First-principles data

Measurements on TeO3 (R-3c) find a volume of 11.35 Å³/atom (diffraction). r2SCAN gives orthorhombic TeO$_{3}$ (No. 52) a mean atomic volume of 12.9 Å³/atom.